{"compound": "Ca2MnGe2", "space_group": "P4/mbm", "method": "DFT-PBE", "density ρ [g cm⁻³]": 4.21, "energy relative to competing phases [meV per atom]": 152, "E_coh [eV atom⁻¹]": 3.42, "N(EF) [per eV per atom]": 0.50}
{"compound": "cubic LiBeN", "space_group": "#198", "experiment": "LiBeN (P21/c): volume 8.58 Å³/atom (diffraction)", "method": "DFT-PBE", "V/N [Å3/atom]": 8}
{"compound": "tetragonal AgPb2BS4", "space_group": "#121", "method": "DFT-HSE06", "calculated smallest direct band-gap energy Eg,dir [eV]": 0.46}
{"compound": "tetragonal SrCdSbF", "space_group": "#129", "method": "DFT-r2SCAN", "V/N [Å3/atom]": 24}
{"compound": "tetragonal K3Fe2F8", "space_group": "#139", "method": "DFT-r2SCAN", "calculated band gap Eg [eV]": 1.7}
{"compound": "MgZn3Te4", "space_group": "P-4m2", "experiment": "MgZn3Te4 (alloy, F-43m): band gap 2.4 eV (UV-vis-NIR transmittance)", "method": "DFT-HSE06", "calculated band gap Eg [eV]": 2.5}
{"compound": "half-Heusler HfPtGe", "method": "DFT-r2SCAN", "magnetic moment [μB/atom]": 0.0}
{"compound": "tetragonal TbAgAs2", "space_group": "#129", "method": "r²SCAN+rVV10", "V/N [Å3/atom]": 20}